Calculated properties

rigid-ion Morse (force field) run on ordered Ba0.5Sr0.5ZrO3 (space group Amm2), -3% (100) biaxial strain finished: V/N = 13.9 Å^3/atom
DFT (PBE) run on RbPb2PBr2 (space group P-6m2), -1% biaxial strain in the (0001) plane finished: V/N = 33.0 Å^3/atom
PET-MAD-S 1.6 (machine-learned potential) run on CsTlI2 (space group P-3m1) finished: V/N = 50.3 Å^3/atom
PET-OMAD-S (machine-learned potential) run on In2GaN3 (space group P3m1) finished: V/N = 14.1 Å^3/atom
PW91 run on NaCl-type lanthanum monoselenide finished: V/N = 28.4 Å^3/atom; vs measured: volume 27.82 Å³/atom (diffraction)
MACE-MPA-0 (machine-learned potential) run on NbMnN (space group I-4m2) finished: V/N = 12.4 Å^3/atom
DFT (PBEsol) run on rock-salt CsCl (space group Fm-3m) finished: V/N = 40.9 Å^3/atom; vs measured: volume 43.24 Å³/atom (diffraction)
rigid-ion Morse (force field) run on Cr3FeO6 (space group R3), -1% (0001) biaxial strain finished: V/N = 9.6 Å^3/atom
DFT (LDA) run on La2LuScO6 (space group P-6m2) finished: V/N = 14.9 Å^3/atom
DFT (PBE) run on ordered W0.5Mo0.5 (space group R3) finished: V/N = 16.2 Å^3/atom
CHGNet 0.3.0+D3(BJ) (machine-learned potential) run on cubic LaAlO3 (space group Pm-3m) finished: V/N = 10.8 Å^3/atom; vs measured: volume 11.08 Å³/atom (diffraction)
rigid-ion Morse (force field) run on SnSiO4 (space group I41md) finished: V/N = 10.2 Å^3/atom
WC run on ordered In0.6Ga0.4P0.4As0.6 (space group R3m) finished: V/N = 25.4 Å^3/atom
DFT (PBE) run on AuHgPb8 (space group C222), -3% (010) biaxial strain finished: V/N = 30.4 Å^3/atom
SevenNet-0 (machine-learned potential) run on CsAg2I3 (space group Cmcm) finished: V/N = 44.0 Å^3/atom; vs measured: CsAg2I3 (Pnma): volume 39.52 Å³/atom (diffraction)
PBE+U run on EuCr4Tl8 (space group I4/mmm) finished: V/N = 24.9 Å^3/atom
PBE+U run on TlNiO2F2 (space group P21/m) finished: V/N = 12.3 Å^3/atom
PET-OMat-S (machine-learned potential) run on yttrium oxytelluride (space group I4/mmm) finished: V/N = 19.4 Å^3/atom
DFT (PBE) run on NbNiB2 (space group Pnma) finished: V/N = 9.7 Å^3/atom
DFT (PBE) run on Ti2ZrN3 (space group P-3m1) finished: V/N = 10.4 Å^3/atom
DFT (PBEsol) run on germanium(IV) nitride (space group I-43d) finished: V/N = 11.3 Å^3/atom
DFT (r2SCAN) run on Ga3P2As (space group Imm2) finished: V/N = 21.3 Å^3/atom
DFT (PBE) run on Mn3Al (space group I4/mmm) finished: V/N = 12.6 Å^3/atom
MACE-MPA-0 (machine-learned potential) run on Ti3PtSi4 (space group Pm) finished: V/N = 14.6 Å^3/atom